Sc6SiS4 in Cmcm, orthorhombic by r2SCAN => mass density 3.45 g/cc, signed distance to the hull of all other phases (positive above) 18 meV per atom, cohesive energy (E_coh) 5.42 eV per atom, DOS at the Fermi level 0.55 per eV per atom
Zn2SnO4 in P4322 by r2SCAN => bulk modulus K 165 GPa; vs observed: Zn2SnO4 (inverse cubic spinel, Fd-3m): bulk modulus = 150 GPa (300 K, high-pressure synchrotron powder XRD)
ScIn3S6 in I41/amd, tetragonal by HSE06 => calculated band gap 1.81 eV
Sr7CaTi12O32 in Cm, monoclinic by HSE06 => calculated Eg^SOC 4.54 eV, mass density 4.24 g/cc, signed distance to the hull of all other phases (positive above) 28 meV per atom
Pr2GeAs(111) slab in Cmcm, orthorhombic by r2SCAN (remark: perhaps lowered by a distortion) => surface energy γ 0.75 J m⁻²
BaIn2Sb4 in Pnma, orthorhombic by HSE06 => calculated smallest direct gap 0.65 eV; vs observed: band gap = 0.1 eV (approximate)
Sr2F5 in Ibam, (110) surface by r2SCAN => surface energy γ 0.57 J m⁻²
Mg8In(211) slab in I4/mmm, tetragonal by r2SCAN => work function 3.73 eV
antiperovskite Ti3InC(100) slab in Pm-3m, cubic by r2SCAN => r²SCAN adsorption energy of H -0.901 eV
ScMnOs in Imma, orthorhombic by r2SCAN => maximum magnetic moment on an individual atom 3.28 μ_B, magnetisation μ0M 0.00 T, absolute spin polarisation at the Fermi level 0.00 %, E(lowest non-FM order) − E(FM) -118 meV per magnetic atom
Ra3Sb2O8 in R-3m, rhombohedral by DD-r2SCANH with spin-orbit coupling => calculated band gap 5.68 eV
CuVO(SeO3)2 in P21/c, monoclinic by r2SCAN+U+rVV10 => maximum magnetic moment on an individual atom 0.72 μ_B, magnetisation μ0M 0.00 T, E(lowest non-FM order) − E(FM) -9 meV per magnetic atom
Y2HfN3 in Immm, orthorhombic, neutral V_N defect by r2SCAN => vacancy formation energy of the most electronegative element 4.33 eV, net moment change per monovacancy (ΔM_vac) 0.00 μ_B
calcium orthostannate(101) slab in Pbam, orthorhombic by r2SCAN => surface energy γ 1.17 J m⁻²
Al2Te5 in C2/m by G0W0 from r2SCAN (with r2SCAN's spin-orbit coupling added) => calculated minimum direct band gap (G0W0+SOC) 1.75 eV, lowest direct bandgap relative to the fundamental bandgap (one-shot GW with spin-orbit interaction) 0.20 eV
Ca3Pd4As4 in Immm, orthorhombic by r2SCAN => net magnetic moment μ 0.00 μB/atom
Cs2Hg3Se4 in Ibam, orthorhombic by HSE06 => calculated smallest direct gap 2.28 eV, calculated Eg^SOC 2.20 eV; vs observed: band gap = 2.1 eV, band gap = 2.6 eV
Ga4SnSb2Te in I-42m by the study of doping limits (r2SCAN, against HSE06's band edges) => n-type doping limit below the conduction band minimum 0.364 eV, EF − EV at the p-type doping limit 0.10 eV
LaSm3Fe4O12 in Pm by r2SCAN+U => formation energy from the elements -2.84 eV per atom
Li2MnW2O8 in P-1 by r2SCAN+U => bulk modulus K 110 GPa
V64PtSi31C32 in P-6m2, hexagonal by r2SCAN => volume per atom 11.2 Å³ per atom
NaV4O9 in Pc, monoclinic by r2SCAN+U => formation energy from the elements -2.40 eV per atom
Sr2Ag6In in P-3m1, trigonal by r2SCAN => bulk modulus K 58 GPa
GaSbSe3 in Cmc21, orthorhombic by r2SCAN+rVV10 => formation energy from the elements -0.46 eV per atom
Cu3Nb2O8 in P-1 by r2SCAN => formation energy from the elements -1.88 eV per atom
CaPd4As2(221) slab in P42/mnm, tetragonal by r2SCAN => surface energy γ 1.05 J m⁻²
CaIrCu in Imma, orthorhombic by r2SCAN => current spin polarization (I_maj − I_min)/(I_maj + I_min) 5 %, minimum plasma energy ħω_p over all directions 3.03 eV, intraband plasma frequency maximised over crystal directions 5.59 eV, ρλ 13.9 10⁻¹⁶ Ω m², (ρλ)_min (best transport axis) 8.7 10⁻¹⁶ Ω m², highest ρλ among the transport axes 21.9 10⁻¹⁶ Ω m²
Tb3Se4 in I-43d, cubic, neutral V_Se defect, selenium chemical potential at its upper limit by r2SCAN+rVV10 => energy of formation 3.58 eV
Nb2Mn3Ir(10-10) slab in P63/mmc, hexagonal by r2SCAN => work function 4.02 eV
NiGe(BO3)2 in R-3 by HSE06 => volume per atom 8.6 Å³ per atom
Hg16Be16Te31S in C2 by HSEsol => formation energy from the elements -0.37 eV per atom
HfMoC2 in R3m, rhombohedral, H_i defect by r2SCAN => Eb of one added H atom -1.43 eV, volume occupied by a single inserted H atom 2.0 Å^3, difference in total cell magnetic moment (with minus without one interstitial H atom) 0.00 μ_B